Computed values

MnP-type PdGe by DFT-PBE -> a-axis lattice constant 5.867 angstrom, b-axis length 3.565 angstrom, c lattice constant 6.350 angstrom [lab value: a = 5.8, b = 3.5 Å (powder, X-ray diffraction, on the paper's own axes)]
skutterudite CoAs3 [Im-3] by vdW-DF3-opt2 -> formation energy per atom -0.30 eV per atom
Fe2MnGa [Fm-3m] by vdW-DF3-opt2 (remark: in its own antiferromagnetic order) -> magnetic moment 0.00 μB per atom
magnesite (MgCO3) by revPBE -> V/N 10.0 Å³/atom [lab value: volume = 9.29 Å³/atom (diffraction)]
B4C [Cm] by r²SCAN+D3 -> electronic contribution to the dielectric constant 6.77
spinel CdCr2O4 [Fd-3m], r2SCAN-D4 optimized structure by DFT-HSE06 (remark: on the structure from r²SCAN+D4, of the electrons alone, at long wavelengths) -> optical refractive index 2.11, birefringence magnitude 0.000
vacancy-ordered double perovskite Rb2SnBr6 [Fm-3m] by r²SCAN+rVV10 -> V/N 33.0 Å³/atom
1T-SnSe2 [P-3m1] by LAK -> formation energy per atom -0.31 eV per atom [lab value: formation enthalpy = -125 kJ/mol (298 K)]